First-principles data

AlTaO4 (space group P2/c) by GGA-PBEsol -> bulk modulus 221 GPa
Nb₂LuLaO₈ (space group Cm, No. 8) by rMS-RPBEl (remark: doubtful) -> electron effective mass 1.46 m_e
Te₂Se (space group P6₃mc, No. 186), +1% uniaxial strain along [1-100] by HSE06+D3 -> lattice constant c 12.62 Å, density 6.173 g/cm³, mean distance to the nearest neighbour 2.869 Å, shortest distance from Te to its first shell of neighbours 2.816 Å, longest distance from Te to its first shell of neighbours 2.983 Å, mean transverse strain -0.289 %
Cu₄Li₂Pt (space group I4/mmm, No. 139) by MACE-MPA-0 (machine-learned potential) -> lowest optical phonon at the zone centre (negative if imaginary) 51.72 cm⁻¹
Co₆TiZr₂Sc₃ (space group Cmmm, No. 65) by r²SCAN (remark: doubtful) -> volume 15.5 Å³/atom
HfZrTa2Ge2 (space group I4mm), -1% uniaxial strain along [110] by r²SCAN -> lattice constant a 3.845 Å, lattice constant c 14.85 Å, density 11.75 g/cm³, mean distance to the nearest neighbour 2.752 Å, shortest distance from Ge to its first shell of neighbours 2.772 Å, longest distance from Ge to its first shell of neighbours 2.804 Å
Al₂InAs₃ (space group Imm2, No. 44), -1.2% biaxial strain in the (001) plane by PET-MAD-S 1.6 (machine-learned potential) -> lowest optical phonon at the zone centre (negative if imaginary) 69.17 cm⁻¹, mean lattice thermal conductivity at 300 K 25.82 W/(m K), mean lattice thermal conductivity at 300 K with a single isotope of each element 25.88 W/(m K)
In₂Sb₂S₃Se₃ (space group R3m, No. 160), +1% biaxial strain in the (0001) plane by DSH -> calculated smallest direct gap 1.451 eV
GaZnCu (space group P6̄2m, No. 189) by HSE -> calculated band gap 0.00 eV
InHg₂CuS₄ (space group Cm, No. 8) by GGA-PBEsol -> shear modulus (Hill average) 19.79 GPa, Young's modulus (Hill average) 53.80 GPa, Poisson's ratio (Hill average) 0.359, longitudinal speed of sound in a polycrystal 3.750 km/s, transverse speed of sound in a polycrystal 1.757 km/s, elastic Debye temperature 207.3 K
Cu₃Rh (space group Pmmm, No. 47) by SCAN -> density of states within about 0.2 eV of the Fermi level 0.859 states/eV per atom, mean Fermi velocity 3.412 10⁵ m/s
calcium stannate (space group C2/m, No. 12) by r²SCAN -> lattice constant a 12.86 Å, lattice constant b 3.272 Å, lattice constant c 6.947 Å, density 4.994 g/cm³, mean distance to the nearest neighbour 2.048 Å, β of the conventional cell 109.8 ° [experiment: CaSnO3 (perovskite type, Pnma): density 5.572 g/cm³ (X-ray cell volume)]
TlZnCsF₄ (space group I4mm, No. 107) by PET-MAD-S 1.6 (machine-learned potential) -> volume 18.2 Å³/atom
lanthana (space group Pbcn, No. 60) by DD-r²SCANH -> calculated smallest direct gap 6.344 eV [experiment: La2O3 (C-form, Ia-3): optical gap 5.6 eV (film, onset of strong absorption, UV absorption edge)]
Pt2Si (space group I4/mmm), -2% uniaxial strain along [001] by r²SCAN -> resistivity at 300 K 4.5 μΩ cm [experiment: Pt2Si (I4/mmm): resistivity 35.2 μΩ cm (film, 295 K, four-point probe)]
AlCrF₆ (space group R3̄, No. 148) by LDA -> magnetic moment 0.38 μB/atom